Calculations on NbMo2Se4Te2 (P-6m2) (-0.8% uniaxial strain along [11-20]) with r2SCAN+D3(BJ) yield a computed band gap of 0.00 eV.
With PET-OMat-S (machine-learned potential), we obtain for Mg4Au3In (P4/mmm) (remark: without LO-TO splitting) a highest zone-center phonon of 249 cm-1.
With HSE, we obtain for MnTiF6 (P-1) (-1% biaxial strain in the (010) plane) (remark: doubtful) a hole mass (harmonic mean over directions) of 1.787 m_e.
With vdW-DF-cx, we obtain for TiPt₂S₂Se₄ (P3̄m1) ((0001)-plane biaxial strain: -2%) a density of states within about 0.2 eV of the Fermi level of 0.268 states/eV per atom, an energy relative to the unstrained cell of 7.493 meV/atom and a mean in-plane stress, positive in tension of -2.940 GPa.
With HSE06+BSE, we obtain for K2NiF4-type dibarium stannate (under an applied pressure of 3 GPa) a reflectance at 589 nm of 12.21 % and a refractive index at 589 nm of 2.074.
Calculations on Ag2AuCu5 (Amm2) with GGA-PBEsol yield a reflectance at 589 nm of 71.10 %, a refractive index at 589 nm of 1.145, an extinction coefficient at 589 nm of 3.353 and an extinction coefficient at 193 nm of 1.474.
Calculations on BaNbSbO₆ (P312) with HSE06+BSE yield a binding energy of the lowest direct exciton of 0.925 eV, a reflectance at 589 nm of 11.96 % and a refractive index at 589 nm of 2.057.
Calculations on monoclinic magnesium tungsten oxide (under uniaxial strain of +1.5% in the [100] direction, other dimensions fixed) with GGA-PBEsol yield a lowest optical phonon at the zone centre (negative if imaginary) of 97.79 cm⁻¹, a mean electronic relative permittivity of 4.400 and a long-wavelength refractive index (mean over directions) of 2.098. In the lab, unstrained MgWO4 (P2/c) shows a refractive index of 2.016 (at 1064 nm, middle principal value, prisms).
Calculations on C₂N₄O₄S₃ (C2/c) ((001)-plane biaxial strain: -1%) with DD-r2SCANH yield a computed band gap of 4.02 eV.
With r2SCAN-L, we obtain for Li3PdGa2Al3 (P-62m) (remark: doubtful) a density of states within about 0.2 eV of the Fermi level of 0.291 states/eV per atom.
With r²SCAN, we obtain for CuHg2AlSe4 (Cm) a mean distance from the Al site to its 4 nearest neighbours of 2.460 Å.
With HSE, we obtain for Co₂Cu₂Ni₃ (Cm) (remark: doubtful: the cell isn't fully relaxed) a formation energy of -0.02 eV/atom.
Calculations on Ce₂CuRuSi₂ (P4̄m2) with mBEEF (remark: doubtful: it includes the strain energy of another functional's geometry) yield a formation energy of -0.55 eV/atom.
Calculations on Au₂Cu₃ (I4/mmm) with EAM (force field) yield a lowest optical phonon at the zone centre (negative if imaginary) of 77.39 cm⁻¹.
Calculations on NaClF₆ (R3̄) with GGA-PBEsol yield a hole mass (harmonic mean over directions) of 1.607 m_e and a median energy of the optical transitions of 5.663 eV.
Calculations on strontium (Im3̄m) with r2SCAN+rVV10 yield a bulk modulus of 11 GPa. Experiment gives Sr (Fm-3m) a bulk modulus of 11.6 GPa (300 K).
Calculations on ZrRuCoGe (F4̄3m) with TM yield a density of states within about 0.4 eV of the Fermi level of 0.395 states/eV per atom, a spin polarisation near the Fermi level of 91.04 % and a largest spin moment on one atom of 0.975 μB.
With GGA-PBEsol, we obtain for AgCuAlInS₄ (I4̄) an elastic constant C33 of 94.27 GPa, an elastic constant C44 of 31.87 GPa, a Poisson's ratio (Hill average) of 0.360, a longitudinal speed of sound in a polycrystal of 4.949 km/s, a transverse speed of sound in a polycrystal of 2.315 km/s and an elastic Debye temperature of 282.4 K.
With GGA-PBEsol, we obtain for Mg₃Hg₄Se₂Te₅ (R3m) (at the lattice parameters of Cd₃Hg₄Se₂Te₅) a computed band gap of 0.00 eV.
With mTASK, we obtain for Na2TlNbO4 (I-42m) a hole mass (harmonic mean over directions) of 2.085 m_e.
With r²SCAN, we obtain for Mo2ReSnS8 (Amm2) a density of states within about 0.4 eV of the Fermi level of 0.268 states/eV per atom.
With SevenNet-0 (machine-learned potential), we obtain for Cu₅AgSe (P4/mmm) a formation energy of 0.07 eV/atom.
With SCAN+rVV10, we obtain for In₂AlP₃ (C2/m) a density of states within about 0.2 eV of the Fermi level of 0.292 states/eV per atom.
With r²SCAN, we obtain for Hf₂GaC (R3m) a density of states within about 0.2 eV of the Fermi level of 0.240 states/eV per atom, a mean Fermi velocity of 6.428 10⁵ m/s, a shear modulus (Hill average) of 105.0 GPa, a Young's modulus (Hill average) of 254.0 GPa, an elastic constant C11 of 309.7 GPa and an elastic constant C12 of 74.86 GPa.